monoclinic La$_3$O$_8$Y [Cm, monoclinic], same cell size and shape as YLu$_3$O$_8$ / MACE-MPA-0 (machine-learned potential) / lowest optical phonon at the zone centre (negative if imaginary) 68.50 cm⁻¹
tetragonal CaS$_2$Sn [P4/mmm, tetragonal] / HLE16 / mean electron effective mass 0.16 electron masses
rhombohedral Bi$_2$S$_2$Se [R$\bar{3}$m, rhombohedral], +1.6% axial strain along [1$\bar{1}$00] at fixed cross-section / HSE06+D3(BJ) / lowest optical phonon at the zone centre (negative if imaginary) 43.99 cm⁻¹
orthorhombic ordered BiSBr$_{0.5}$I$_{0.25}$Cl$_{0.25}$ [Fmm2, orthorhombic] / r2SCAN+D4+SOC / theoretical band gap 1.1 eV
tetragonal CuMgN [P4$_2$/mmc, tetragonal] / sX-LDA / theoretical smallest direct gap 0.993 eV
B2 CoGa, under biaxial strain of +2% in the (111) plane / PBEsol / volume 12 Å³ per atom [experimental value: unstrained CoGa (Pm-3m): volume = 11.92 Å³/atom (diffraction)]
rhombohedral BGa$_2$In$_2$N$_5$ [R3m, rhombohedral] / PBEsol / formation energy -0.1 eV per atom
monoclinic ordered Ba$_{0.5}$Ca$_{0.5}$N$_2$ [C2, monoclinic], under biaxial strain of -3% in the (001) plane / r²SCAN / density of states within about 0.2 eV of the Fermi level 0.454 states/eV per atom / energy relative to the unstrained cell 8.600 meV/atom / mean in-plane stress, positive in tension -2.963 GPa
cubic SnSr$_2$ [Fm$\bar{3}$m, cubic] / PBEsol / elastic constant C44 13.65 GPa / Poisson's ratio (Hill average) 0.247 / longitudinal speed of sound in a polycrystal 3.508 km/s / transverse speed of sound in a polycrystal 2.033 km/s / elastic Debye temperature 194.2 K
hexagonal ordered Mg$_{0.5}$Zn$_{0.5}$O [P6$_3$mc, hexagonal], P = 9 GPa / PBEsol (remark: without LO-TO splitting) / highest zone-center phonon frequency 676 cm⁻¹
tetragonal BeCu$_2$SiTe$_4$ [I$\bar{4}$, tetragonal] / r2SCAN50+SOC / volume 25 Å³ per atom
tetragonal CuHfScZn [P4mm, tetragonal] / PBEsol / volume 17 Å³ per atom
Cr2NiPtN [P4/mmm] / BEEF-vdW / net magnetic moment 0.8 μB per atom
cubic magnesium hexafluorozirconate / r²SCAN / density 3.000 g/cm³ / mean distance to the nearest neighbour 1.982 Å / lattice constant a 7.980 Å / mean distance from the Zr site to its 6 nearest neighbours 2.012 Å
monoclinic F$_4$KTl$_3$ [Pm, monoclinic] / r²SCAN / volume 21 Å³ per atom
SrLuZn2Si2 [P-3m1] / MACE-MPA-0 (machine-learned potential) / lowest optical phonon at the zone centre (negative if imaginary) 83.06 cm⁻¹